Simulation summary

GGA-PBE run on BaCrCl₄ (I4₁/a) finished: calculated band-gap energy = 0.83 eV
GGA-PBE run on Li₂ZnSi (P6₃/mmc) finished: V/N = 15.8 Å³/atom [measured: Li2ZnSi (P-3m1): volume 16.06 Å³/atom (diffraction)]
r²SCAN run on Hg₂GeSe₄ (I-4) finished: theoretical density = 6.89 g cm⁻³, energy above the lowest-energy combination of other phases = -9 meV per atom, atomisation energy per atom = 2.43 eV atom⁻¹ [measured: density 7.241 g/cm³ (low-temperature tetragonal, 150 K, calculated from lattice parameters, X-ray)]
r²SCAN run on Cs₂ZnSi (Cmcm) finished: V/N = 38.1 Å³/atom
PBEsol+DMFT at 600 K with U = 9 eV, paramagnetic run on spinel MnO₂, u: 9.0, double counting: following, kelvin: 600 finished: band gap of the paramagnetic state from DMFT = 2.1 eV, largest PM-state long-lived site magnetic moment along one axis calculated with DMFT = 3.0 Bohr magnetons, maximum instantaneous local moment along a single axis (DMFT) = 3.18 Bohr magnetons [measured: MnO2 (P42/mnm): band gap 0.26 eV (powder)]
r²SCAN run on PtUO₄ (P2₁/c) finished: theoretical density = 9.89 g cm⁻³, energy above the lowest-energy combination of other phases = 62 meV per atom, atomisation energy per atom = 6.01 eV atom⁻¹
GGA-PBE run on GdO₂H (R-3m) finished: maximum on-site magnetic moment = 6.80 Bohr magnetons, saturation magnetization = 0.00 T, energy gain of the FM state over the most stable alternative spin configuration = -7 meV per magnetic atom
GGA-PBE run on Ti₂B₂N (R-3m) finished: magnetization M = 0.00 μB per atom
r²SCAN+rVV10 run on NaSrO(OH) (P4/nmm) finished: magnetization M = 0.00 μB per atom
r²SCAN+U run on Ca₃Co₂O₆ (Cc) finished: theoretical density = 4.00 g cm⁻³
HSE run on K₂CuAlP₂ (P4₂/m) finished: calculated band-gap energy = 2.35 eV
HSE run on Sr2BC2N2(CN) (Cm) finished: enthalpy of formation = -0.27 eV atom⁻¹
GGA-PBEsol run on Pa₃Sb₄ (I-43d) finished: V/N = 26.2 Å³/atom
GGA-PBE run on Hf₃Ge₂B₄ (Cmmm), nonmagnetic calculation finished: enthalpy of formation = -0.62 eV atom⁻¹
r²SCAN run on Nb₃C (R-3c), nonmagnetic calculation finished: calculated band-gap energy = 0.00 eV
r²SCAN+rVV10 run on YCoGeH₂ (P6₃/mmc) (remark: the magnetic order is undecided) finished: maximum on-site magnetic moment = 0.22 Bohr magnetons, saturation magnetization = 0.06 T, unsigned degree of spin polarisation at EF = 25 %, energy gain of the FM state over the most stable alternative spin configuration = 0.9 meV per magnetic atom